According to mBJ, Pb2HfSnO6 [I4/m] has a hole mass (harmonic mean over directions) of 1.028 m_e.
At the PBE level, Rh2Cu [I4/mcm] (+1% biaxial strain in the (100) plane) shows a density of states within about 0.2 eV of the Fermi level of 1.380 states/eV per atom, a spin polarisation near the Fermi level of -15.76 %, a largest spin moment on one atom of 0.859 μB, an energy relative to the unstrained cell of 0.588 meV/atom and a mean in-plane stress, positive in tension of 0.560 GPa.
At the PBEsol level, MnCo₅Fe₆ [Pmmm] shows a density of 8.636 g/cm³, a mean distance to the nearest neighbour of 2.422 Å, a lattice constant a of 2.786 Å, a lattice constant b of 5.614 Å, a lattice constant c of 8.416 Å and a mean distance from the Mn site to its 8 nearest neighbours of 2.423 Å.
At the PET-OMAD-S (machine-learned potential) level, HfTa2C3 [Immm] (-1.5% biaxial strain in the (001) plane) shows an energy relative to the unstrained cell of 8.874 meV/atom and a mean in-plane stress, positive in tension of -8.581 GPa.
According to PBE, Al₃In₂As₅ [C2] has a volume of 25.7 Å³/atom.
At the PBEsol level, MgSnN₂ (magnesium tin nitride) [P3m1] (at 16 GPa) shows a lattice constant a of 3.317 Å, a lattice constant c of 5.311 Å, a density of 5.613 g/cm³, a mean distance to the nearest neighbour of 1.986 Å, a shortest distance from Mg to its first shell of neighbours of 1.989 Å and a longest distance from Mg to its first shell of neighbours of 2.033 Å.
At the HSE06@PBE level, Pb₂SeSO₆ [Pm] (-2% biaxial strain in the (010) plane) shows a calculated band gap of 4.12 eV.
At the AM05 level, SbTiO₃ [R3m] (remark: doubtful: it includes the strain energy of another functional's geometry) shows a formation energy of -2.03 eV/atom.
At the PBEsol level, Ba2LaTaO6 [C2/m] (remark: doubtful) shows a hole mass (harmonic mean over directions) of 1.443 m_e.
At the LDA level, SnPtY₂O₆ [R3̄] (on the lattice of La2PtSnO6) shows a calculated band gap of 0.00 eV.
According to PET-MAD-S 1.6 (machine-learned potential), hcp scandium [P6₃/mmc] has an elastic constant C44 of 34.94 GPa, a Poisson's ratio (Hill average) of 0.208, a longitudinal speed of sound in a polycrystal of 5.649 km/s, a transverse speed of sound in a polycrystal of 3.430 km/s and an elastic Debye temperature of 384.7 K. When it is measured, the C44 is 27.2 GPa (α, close-packed hexagonal, single crystal, 300 K), the Poisson's ratio is 0.279 (polycrystal, 295 K), the longitudinal speed of sound is 5.57 km/s (polycrystal, transducer transit time), the transverse speed of sound is 3.07 km/s (polycrystal, transducer transit time) and the Debye temperature is 360 K (calorimetric, low-temperature limit).
At the rVV10 level, tetragonal iron monotelluride [P4/nmm] shows a density of states within about 0.2 eV of the Fermi level of 0.643 states/eV per atom, a mean Fermi velocity of 2.756 10⁵ m/s, a spin polarisation near the Fermi level of 29.04 % and a largest spin moment on one atom of 1.990 μB. Measurements on it find an ordered moment of 2 μB (for Fe, approximate value, slight excess Fe, neutron diffraction).